{"formula": "CaMn2O4", "sg": "Pbcm", "xc": "HSE06 hybrid DFT", "theoretical band gap [eV]": 3.90}
{"formula": "EuP2Zn2", "sg": "P-3m1", "xc": "rVV10", "spin moment of Eu [μB]": 6.70}
{"formula": "Cs2F6Hf", "sg": "P-3m1", "xc": "optB88-vdW", "remark": "without LO-TO splitting", "highest zone-center phonon [cm-1]": 575}
{"formula": "CdCl2-type Cl2Ni", "sg": "R-3m", "xc": "revPBE+D3", "remark": "D3 may have made this false", "static dielectric constant": 6.9}
{"formula": "CoP", "sg": "Pnma", "xc": "HSE06+D3", "formation energy [eV/atom]": -0.51, "measured": "formation enthalpy -35 kcal/mol (298 K)"}
{"formula": "LaV2Al20", "sg": "Fd-3m", "xc": "r2SCAN+rVV10", "formation energy [eV/atom]": -0.22}
{"formula": "TiCl4", "sg": "P21/c", "xc": "vdW-DF3-opt2", "lattice constant a [Å]": 9.533, "lattice constant b [Å]": 6.389, "lattice constant c [Å]": 9.547, "cell angle β [degrees]": 102.10}
{"formula": "Ba2O18Te3V4", "sg": "C2/c", "xc": "BLYP", "remark": "it relaxed far from the starting structure", "volume [Å³/atom]": 17.6, "measured": "volume 15.09 Å³/atom (293 K, diffraction)"}
{"formula": "perovskite EuMnO3", "xc": "PBE+U", "magnetic moment [μB/atom]": 2.00}
{"formula": "cubic perovskite Cl3CsSn", "xc": "PBE+D3", "formation energy [eV/atom]": -1.59}
{"formula": "eitelite C2MgNa2O6", "xc": "rVV10", "bulk modulus [GPa]": 75, "measured": "bulk modulus 71.1 GPa (single crystal, synchrotron single-crystal XRD in a diamond-anvil cell to 13.7 GPa)"}
{"formula": "rock-salt PYb", "xc": "r2SCAN, corrected for spin-orbit coupling", "formation energy [eV/atom]": -1.51}
{"formula": "columbite MnNb2O6", "xc": "RPBE", "remark": "of the electrons alone, at long wavelengths", "refractive index": 2.49, "birefringence": 0.155}
{"formula": "monoclinic CuO", "sg": "C2/c", "xc": "revPBE+D3", "spin moment of Cu [μB]": 0.00, "measured": "ordered moment 0.6 μB (monoclinic, for Cu)"}
{"formula": "Pb2O3", "sg": "P21/c", "xc": "B3LYP", "lattice constant a [Å]": 7.717, "lattice constant b [Å]": 5.745, "lattice constant c [Å]": 7.989, "cell angle β [degrees]": 112.67}
{"formula": "BrFeO5Te2", "sg": "P21/c", "xc": "revTPSS", "spin moment of Fe [μB]": 3.70, "measured": "ordered moment 4.02 μB (single crystal, for Fe, amplitude of incommensurate modulated moment, combined 1.8 K and 5 K data, neutron diffraction)"}
{"formula": "t-O2Zr", "xc": "r2SCAN+D4", "lattice constant a [Å]": 3.595, "lattice constant c [Å]": 5.212, "measured": "a = 3.596, c = 5.177 Å (diffraction)"}
{"formula": "Cs2Ge3Te8Zn", "sg": "P212121", "case": "on the r2SCAN+rVV10 structure", "xc": "B3LYP", "remark": "it relaxed far from the starting structure", "theoretical least direct gap [eV]": 1.51, "measured": "band gap 1.07 eV (orthorhombic)"}
{"formula": "rock-salt BrNa", "sg": "Fm-3m", "xc": "RPBE", "longitudinal speed of sound [km/s]": 3.18, "transverse speed of sound [km/s]": 1.84, "Debye temperature [K]": 196, "measured": "longitudinal speed of sound 3.33 km/s (298 K), transverse speed of sound 1.885 km/s (298 K), Debye temperature 225 K (cubic, single crystal)"}
{"formula": "α-Sm", "xc": "r2SCAN meta-GGA", "volume [Å³/atom]": 34.5, "measured": "volume 33.12 Å³/atom (diffraction)"}
{"formula": "cotunnite-type S2Th", "xc": "DFT (PBEsol)", "volume [Å³/atom]": 21.7, "measured": "volume 22.29 Å³/atom (diffraction)"}
{"formula": "LaCuOTe", "sg": "P4/nmm", "xc": "BEEF-vdW", "lattice constant a [Å]": 4.213, "lattice constant c [Å]": 9.518, "measured": "a = 4.181, c = 9.344 Å"}
{"formula": "Al3Pd2Sm", "sg": "P6/mmm", "xc": "DFT (PBEsol)", "longitudinal speed of sound [km/s]": 5.46, "transverse speed of sound [km/s]": 3.06, "Debye temperature [K]": 390}
{"formula": "alpha-IO7Sb5", "case": "on the r2SCAN+rVV10 structure", "xc": "PBE0", "theoretical band gap [eV]": 4.25, "measured": "optical gap 3.3 eV (2MC, single crystal, 298 K, optical absorption edge)"}